Computed values

BEEF-vdW gives In2CuAsSe2 in No. 119 (+3% biaxial strain in the (001) plane, other dimensions held) (remark: without LO-TO splitting) a highest phonon wavenumber at q = 0 (without LO–TO splitting) of 190 cm^-1.
HSE06 gives Al2In2P3As in No. 115 (-1.5% uniaxial strain along [110]) (remark: without LO-TO splitting) a highest phonon wavenumber at q = 0 (without LO–TO splitting) of 429 cm^-1.
r2SCAN+D4 gives LaLu3S4F4 in Imm2 a relative permittivity εr (electronic contribution, averaged over directions) of 5.340 and an orientationally averaged refractive index in the long-wavelength limit of 2.311.
PBEsol+U gives GdOF in R-3m a theoretical band-gap energy of 4.65 eV.
r2SCAN+D3(BJ)-ATM gives Nb4CN in Cmmm an E_f of -0.75 eV per atom.
PBEsol gives tin dioxide in No. 46 (remark: doubtful: it relaxed to a cell whose proportions differ from the given one's by over 8%) an average volume per atom of 25.5 A^3/atom. Experimentally, SnO2 (P42/mnm) has a volume of 11.91 Å³/atom (diffraction).
r2SCAN gives Pb4GaZnCo6 in No. 191 (remark: doubtful: the cell isn't fully relaxed) a D(E) averaged from about 0.4 eV below to about 0.4 eV above EF of 0.636 states/eV per atom, a spin polarisation in the vicinity of the Fermi level of -43.24 % and a largest atomic spin magnetic moment of 1.780 Bohr magnetons.
N12 predicts that HgMg2SSe2 in No. 156 has an E_f of -0.77 eV per atom.
r2SCAN+D3(BJ) gives ScZn3GaO6 in R3m an E_f of -2.26 eV per atom.
AM05 predicts that AlNiIrTa in No. 160 has a D(E) averaged from about 0.4 eV below to about 0.4 eV above EF of 0.694 states/eV per atom.
LDA gives Hf3S2Se2Te2 in P3m1 (-2.25% biaxial strain in the (0001) plane, other dimensions held) a D(E) averaged from about 0.2 eV below to about 0.2 eV above EF of 0.245 states/eV per atom.
rVV10 predicts that 3R-molybdenum ditelluride (remark: doubtful) has a c-axis lattice thermal conductivity at 300 K of 2.366 W/(m·K). Experiment gives MoTe2 (P63/mmc) a thermal conductivity of 2.5 W/(m K) (single crystal, along c, 300 K, TDTR).